ordered In0.25Ga0.75Se0.75S0.25 (space group P3m1), under biaxial strain of +1% in the (0001) plane | PBE+D3(BJ) | volume 25.2 Å³/atom
NbSi4C5 (space group P3m1) | DFT (PBE) | volume 11.3 Å³/atom
La3AlO6 (space group P3m1) | SevenNet-0 (machine-learned potential) | volume 14.8 Å³/atom
Ca1 O6 Sc1 Sr1 Tc1 (space group F-43m) | DFT (PBEsol) | volume 12.3 Å³/atom
ordered CuS0.5Se0.5 (space group P3m1), under biaxial strain of +1.5% in the (0001) plane | DFT-LDA | volume 17.6 Å³/atom
potarite (PdHg) (space group P4/mmm), +4.5% biaxial strain in the (001) plane | WC | volume 17.3 Å³/atom [measured: unstrained PdHg (P4/mmm): volume = 16.95 Å³/atom (diffraction)]
ScNbO4 (scandium niobate) (space group Cmmm), under biaxial strain of +2.4% in the (010) plane | DFT (PBE) | volume 12.5 Å³/atom
Ge3 S1 Se1 Te1 (space group P3m1) | WC | volume 22.4 Å³/atom